- rocksalt titanium nitride (Fm-3m): BLYP D(E) averaged from about 0.2 eV below to about 0.2 eV above EF 0.458 states/eV per atom, mean Fermi velocity ⟨vF⟩ 6.550 10⁵ m/s
- SnRuBa2O6 (Fm-3m): SevenNet-0 (machine-learned potential) (remark: without LO-TO splitting) highest-frequency Γ mode without LO–TO splitting 689 cm^-1
- Ba3HfNb2O9 (P4/mmm): DFT (PBEsol) atomic volume 14 A^3/atom
- Mn2CaPAs (P3m1), P = 8 GPa: DFT (PBE) a-axis lattice constant 3.918 Å, c-axis length 6.599 Å, mass per unit volume 4.841 g/cm³, average nearest-neighbor distance 2.417 Å, longest P bond length in the first coordination shell 2.371 Å, volumetric strain -11.31 %
- Ge3SeTe2 (P-3m1): DFT (r2SCAN) calculated electronic band gap 0.2 eV
- Y3Ge6N11 (P4bm): rev-vdW-DF2 calculated direct gap Eg,dir 2.810 eV
- WMo3 (C2/m), -0.5% biaxial strain in the (010) plane: DFT (r2SCAN) longest Mo bond length in the first coordination shell 2.739 Å, (010) out-of-plane strain 0.442 %
- pre-perovskite PbTiO3 (I4/m), +1.5% biaxial strain in the (001) plane: DFT (PBEsol) atomic volume 15 A^3/atom; vs expt.: unstrained PbTiO3 (I4/m): volume 14.65 Å³/atom (293 K, diffraction)
- orthorhombic NiTiSi (Pnma), P = 3 GPa: DFT (PBEsol) atomic volume 13 A^3/atom; vs expt.: NiTiSi (Pnma) at ambient pressure: volume 13.19 Å³/atom (diffraction)
- HfNCl (R-3m), +2.4% biaxial strain in the (0001) plane, other dimensions held: PBEsol0 calculated electronic band gap 4.0 eV; vs expt.: unstrained HfNCl (β, R-3m): band gap 3.5 eV (indirect, approximate)
- Cu3BiPAs2 (P-6m2): PET-MAD-S 1.6 (machine-learned potential) atomic volume 24 A^3/atom
- B2NP (P-6m2): DFT-LDA elastic constant C44 9.92 GPa, Poisson's ratio νH in the Hill approximation 0.276